Crystal; Symmetry; Case; Method; Remark; Result; experiment
Ni3 Sn1; P63/mmc; +0.8% biaxial strain in the (10-10) plane; vdW-DF-cx; -; calculated band gap 0.00 eV; unstrained Ni3 Sn1 (P63/mmc): band gap 0 eV (metallic, no gap)
Ag2 Br6 Ca1 Pb1; R3; -; TASK; -; CBM effective mass 0.92 m0; -
Mo5 Ta4 W3; Imm2; -; DFT (PBEsol); -; V/N 16.1 Å³ per atom; -
K2 Na2 O4 Pb1; C2/m; -; DFT (PBEsol); without LO-TO splitting; highest Γ-point phonon frequency 450 cm-1; -
Ac2NTeI; C2/m; -; PET-MAD-S 1.6 (machine-learned potential); -; ΔH_f -1.70 eV per atom; -
BaAu2SiSe2Te2; C2; -; HSE12s; -; K_0 23 GPa; -
YScAg2; P4/mmm; -; PET-MAD-S 1.6 (machine-learned potential); -; ΔH_f -0.30 eV per atom; -
As1 Ga1 S3 Se1; P1; -; SevenNet-l3i5 (machine-learned potential); -; lowest optical-branch frequency at the BZ center (negative for an imaginary mode) 54.99 cm-1; -
Mg4GeSn; R-3m; -; DFT (r2SCAN); -; "elastic stiffness c33 111.4 GPa; elastic stiffness c44 41.86 GPa; Poisson's ratio (Voigt–Reuss–Hill average) 0.180; aggregate compressional wave velocity V_P 5.596 km/s; isotropic aggregate V_S 3.494 km/s; θ_D from the mean sound velocity 400.1 K"; -
N2 P1 S1 Ti4; P-6m2; -; HSE12s; -; calculated band gap 0.00 eV; -
Nb1 Si1 Ti1; P4/nmm; -; hybrid DFT (HSE06); doubtful: the cell is unstable against strain in DFT; "elastic stiffness c11 177.0 GPa; elastic stiffness c12 210.7 GPa; elastic stiffness c13 86.52 GPa; elastic stiffness c33 368.4 GPa; elastic stiffness c44 81.60 GPa"; -
H2 Hf1 Se1; R-3m; -3% biaxial strain in the (0001) plane, other dimensions held; rVV10; -; calculated E_g (direct) 0.956 eV; -
Pb1 Si3 Sn4; R3m; -; hybrid DFT (HSE06); -; ΔH_f 0.25 eV per atom; -
Ni3AgAu2In6; R-3; -; DFT (r2SCAN); -; "density ρ 9.591 g cm⁻³; average nearest-neighbor distance 2.623 Å; lattice parameter a 7.233 Å; c-axis lattice parameter 15.67 Å; mean nearest-neighbour (NN) distance of gold for a coordination number of 8 2.791 Å; mean nearest-neighbour (NN) distance of silver for a coordination number of 8 2.797 Å"; -
calcium ferrite-type SrIn2O4; -; +2.4% uniaxial strain along [001], other dimensions held; DFT (r2SCAN); -; "lowest optical-branch frequency at the BZ center (negative for an imaginary mode) 67.29 cm-1; mean electronic dielectric constant ε_∞ 4.224; static refractive index n(0) averaged over directions 2.055"; -
wurtzite CdS; P63mc; +3% uniaxial strain along [0001]; optB88-vdW; -; V/N 26.1 Å³ per atom; unstrained CdS (P63mc): volume 25.12 Å³/atom (diffraction)
Au1 Cu1 N1 Ni2; P4/mmm; -; DFT (PBEsol); -; K_0 221 GPa; -
D022 VNi3; I4/mmm; -; DFT (PBEsol); -; ΔH_f -0.27 eV per atom; -
Al8 Ti3 Y1; R3m; -; MACE-MPA-0 (machine-learned potential); -; "arithmetic mean of the Voigt and Reuss shear moduli 71.68 GPa; E_Hill 178.7 GPa; elastic stiffness c11 211.6 GPa; elastic stiffness c12 70.49 GPa; elastic stiffness c13 69.51 GPa; elastic stiffness c33 216.6 GPa"; -
O3 Pb1 Ti1; P21/m; -3% biaxial strain in the (100) plane; DD-PBE0+SOC; -; calculated band gap 4.13 eV; -
Ge1 Sc3 Se2; Immm; -; optB88-vdW; -; V/N 20.8 Å³ per atom; -
TaAu; P21/m; on the lattice of VAu; hybrid DFT (HSE06); -; average v_F 5.695 10⁵ m/s; -
Cu4 Ga1 Sc1; F-43m; -; PET-OMAD-S (machine-learned potential); -; ΔH_f -0.29 eV per atom; -
Mg2Ge4Te3Se3; Cm; -; TM; doubtful; orientationally averaged effective hole mass (harmonic average) 0.303 m0; -